DFT results

Pd2Co2GeSi (space group P-6m2), on the lattice of Pd2Ir2GeSi by LDA -> magnetic moment per atom 0.1 μB/atom
ordered AgGa0.5Al0.5O2 (space group Pc, #7) by SevenNet-0 (machine-learned potential) (remark: without LO-TO splitting) -> highest-frequency Γ mode without LO–TO splitting 783 cm^-1
wurtzite Si0.5Ge0.5 (space group P6_3mc, #186) by PBE -> V/N 22 Å³/atom
matlockite PbFCl (space group P4/nmm, #129) by MS2 (remark: doubtful: it includes the strain energy of another functional's geometry) -> formation energy from the elements -1.7 eV atom⁻¹; vs observed: formation enthalpy = -534.7 kJ/mol, or -1.847 eV/atom (298 K)
manganese chloride (MnCl2) (space group C2/m, #12), +2% axial strain in the [100] direction by r2SCAN+rVV10 -> calculated E_gap 3.0 eV
KPdIn (space group F-43m, #216) by SevenNet-0 (machine-learned potential) -> longitudinal sound velocity vl (polycrystalline) 2.975 km/s, aggregate shear-wave velocity VS 1.443 km/s, ΘD (elastic) 159.0 K
HfGeSi4N8 (space group I-4), -4.5% biaxial strain in the (001) plane by PBE0@PBE -> calculated minimum direct band gap 4.671 eV
KNi2In9 (space group P6/mmm, #191), (11-20)-plane biaxial strain: +2% by PBEsol -> V/N 24 Å³/atom; vs observed: unstrained KNi2In9 (P6/mmm): volume = 23.64 Å³/atom (293 K, diffraction)
AgSn2As2 (space group R-3m) by r2SCAN -> formation energy from the elements 0.0 eV atom⁻¹
CsPbClI2 (space group Pmmm, #47) by PBE -> V/N 46 Å³/atom
lithium manganese arsenate (LiMnAsO4) (space group Pnma, #62), +1% strain along the [001] axis, no transverse cell relaxation by PBE (remark: not the ground state) -> mean nearest-neighbour distance 1.847 angstrom, shortest bond length from As to its first coordination sphere 1.702 angstrom, maximum first-shell As–neighbour separation r_max 1.734 angstrom
ordered ScTa0.5Nb0.5O4 (space group P1, #1) by MACE-MPA-0 (machine-learned potential) -> formation energy from the elements -3.2 eV atom⁻¹
InAlP2 (space group P-4m2), -3% uniaxial strain along [001], other dimensions held by PBEsol -> mean nearest-neighbour distance 2.396 angstrom, shortest bond length from P to its first coordination sphere 2.361 angstrom, maximum first-shell P–neighbour separation r_max 2.503 angstrom
La2OSe2 (space group P2_1/c, #14) by PBE -> calculated minimum direct band gap 2.123 eV
WMo3 (space group C2/m), Immm order by PBE -> N(E) within ~0.4 eV of EF 0.607 states/eV per atom, total-energy difference E − E(ordered P2/m) -1.483 meV/atom
ordered Ga0.5In0.5N (space group P3m1, #156) by PBE -> formation energy from the elements -0.1 eV atom⁻¹
ordered Sc0.4In0.4Ga0.2N (space group R3m, #160), (0001)-plane biaxial strain: -1% by PBEsol -> directionally averaged hole effective mass (harmonic mean) 0.449 m_0, E_strain 3.358 meV/atom, mean in-plane normal stress in the tension-positive convention -4.706 GPa
FeMnSSe (space group R3m, #160) by PBEsol -> calculated E_gap 0.0 eV
Gd5Ni9As4P3 (space group P-6, #174) by PBE+U -> magnetic moment per atom 1.7 μB/atom
AuSn4 (space group Ccce, #68) by TPSS -> N(E) within ~0.2 eV of EF 0.407 states/eV per atom
Au12Sn3Sb (space group Pmm2, #25) by r2SCAN -> N(E) within ~0.4 eV of EF 0.258 states/eV per atom
Pt5S7Se3 (space group P3m1), -0.8% uniaxial strain along [1-100] by rev-vdW-DF2 -> V/N 19 Å³/atom
MgMnOS (space group Cm, #8), +3.6% axial strain in the [100] direction by PBEsol -> magnetic moment per atom 0.0 μB/atom
NaCl-type cesium fluoride by r2SCAN+rVV10 -> calculated E_gap 6.1 eV; vs observed: band gap = 9.9 eV (rocksalt)